alpha-cristobalite silica [P4_12_12] by DFT (PBE) (remark: doubtful) => cell length a 5.076 Å [lab value: a = 4.971, c = 6.928 Å (α-cristobalite)]
HfZrN [Cmmm], -3.6% (100) biaxial strain by SevenNet-l3i5 (machine-learned potential) => V/N 15.3 Å^3/atom
Y2GeSiO7 [Cm], +2% uniaxial deformation along [001], cell otherwise fixed by WC => electron band mass 0.47 m₀
C2Si3 [Cm], -2.4% uniaxial strain along [100] by revPBE => density of states within about 0.2 eV of the Fermi energy 0.116 states/eV per atom
ordered AlP0.6As0.4 [I-4m2] by DFT (PBE) => static dielectric constant 10.9
PdCuCoSn [Pmm2] by PET-OMat-S (machine-learned potential) (remark: without LO-TO splitting) => highest-frequency Γ mode without LO–TO splitting 216 cm-1
1T-SnSe2 [P-3m1] by rev-vdW-DF2 => V/N 26.2 Å^3/atom [lab value: volume 25.64 Å³/atom (diffraction)]
Ge2Sc2Te5 [P-3m1], +1.5% [0001] uniaxial strain by B3LYP => computed min. direct gap 1.607 eV
TiSn2PtS8 [P2/m], -2.25% uniaxial deformation along [100], cell otherwise fixed by PBE+D3(BJ) => density of states within about 0.4 eV of the Fermi energy 0.160 states/eV per atom, strain energy per atom 5.283 meV/atom, tension-positive uniaxial stress -3.424 GPa
ordered KTa0.5Nb0.5O3 [Amm2], +1.5% (001) biaxial strain by DFT (PBEsol) => V/N 13.0 Å^3/atom
GeSb2Se4, two-dimensional (2D) nanosheet, uniaxial strain of -1% in the sheet plane, transverse to the shortest primitive vector by RPBE (remark: doubtful) => electron affinity χ 4.54 eV
VBiAl2O6 [R3], at the lattice parameters of ScBiAl2O6 by DFT (r2SCAN) => total magnetic moment per atom 0.20 Bohr magnetons per atom
ordered AlSe0.5S0.5 [P-6m2] by SevenNet-0+D3(BJ) (machine-learned potential) => V/N 22.8 Å^3/atom
AuAsO2 [R-3m] by MACE-MPA-0 (machine-learned potential) (remark: without LO-TO splitting) => highest-frequency Γ mode without LO–TO splitting 480 cm-1
Ba4BiSb [I4mm], -2% (001) biaxial strain by PET-OMat-S (machine-learned potential) => strain energy per atom 4.570 meV/atom, mean biaxial stress (tension positive) -0.858 GPa
LaMnGa2 [P4/mmm], -1.2% (001) biaxial strain by DFT (PBEsol) => total magnetic moment per atom 0.78 Bohr magnetons per atom
CoPdNi2 [R3m] by DFT (PBEsol) => total magnetic moment per atom 0.84 Bohr magnetons per atom
ScPb2TaO6 [Amm2], +2% (001) biaxial strain by DFT (PBE) => strain energy per atom 8.318 meV/atom, mean biaxial stress (tension positive) 4.540 GPa
AuZnAl [F-43m] by DFT (PBEsol) => elastic constant C44 22.69 GPa, ν_VRH 0.424, longitudinal wave velocity of the polycrystalline aggregate 3.807 km/s, S-wave velocity of the polycrystalline material 1.385 km/s, Θ_D (elastic) 179.0 K
orthorhombic lithium magnesium nitride, -1.5% (100) biaxial strain by DFT (PBEsol) => cell length a 7.209 Å, lattice parameter b 3.428 Å, c 4.915 Å, mass density 2.475 g/cc, mean nearest-neighbor separation 2.081 Å, minimum first-shell coordination distance d_min of Mg 2.089 Å [lab value: LiMgN (Pnma): a = 7.159, b = 3.507, c = 5.014 Å (powder, on the paper's own axes); unstrained LiMgN (antifluorite type): density 2.41 g/cm³]
SmNiB4 [I4/mmm] by DFT (PBE) => ΔE_f -0.56 eV/atom
Mg2PtPb [P63/mmc], at 2 GPa by TPSS => density of states within about 0.2 eV of the Fermi energy 0.188 states/eV per atom
TiWO5 [I4mm] by CHGNet 0.3.0 (machine-learned potential) => lowest Γ-point phonon frequency excluding acoustic modes (imaginary reported as negative) -78.47 cm-1
Hf2ZrO6 [P-3m1] by AM05 (remark: doubtful: it includes the strain energy of another functional's geometry) => ΔE_f -3.52 eV/atom
TiWNb2Co8 [P3m1] by DFT (PBEsol) (remark: doubtful) => total magnetic moment per atom 0.13 Bohr magnetons per atom
ordered ScGa0.5Al0.5O3 [Cm], -0.75% [100] uniaxial strain by DFT (PBEsol) => cell length a 11.68 Å, lattice parameter b 3.056 Å, c 6.375 Å, mass density 4.305 g/cc, mean nearest-neighbor separation 1.922 Å, minimum first-shell coordination distance d_min of Al 1.900 Å
MoVS2Se2 [P-6m2] by r2SCAN+rVV10 => total magnetic moment per atom 0.15 Bohr magnetons per atom
arsenic triselenide, two-dimensional (2D) nanosheet, +2.4% in-plane biaxial strain by DFT (PBEsol) => lowest Γ-point phonon frequency excluding acoustic modes (imaginary reported as negative) 24.81 cm-1
B2 thallium bromide by DFT (PBEsol) (remark: without LO-TO splitting) => highest-frequency Γ mode without LO–TO splitting 40 cm-1 [lab value: zone-centre TO phonon 43 cm⁻¹ (table mostly at 300 K)]
ordered Sn0.5Ge0.5Se0.75Te0.25 [Pm], -0.8% [010] uniaxial strain by HSE06@PBE => computed min. direct gap 0.959 eV
WReTe4 [P-6m2] by DFT-LDA => density of states within about 0.2 eV of the Fermi energy 0.591 states/eV per atom
CoCd2 [Fddd] by PET-OMat-S (machine-learned potential) => polycrystalline shear modulus in the Voigt-Reuss-Hill approximation 24.94 GPa, Young's modulus (Voigt–Reuss–Hill average) 66.91 GPa, ν_VRH 0.342, longitudinal wave velocity of the polycrystalline aggregate 3.470 km/s, S-wave velocity of the polycrystalline material 1.702 km/s, Θ_D (elastic) 216.2 K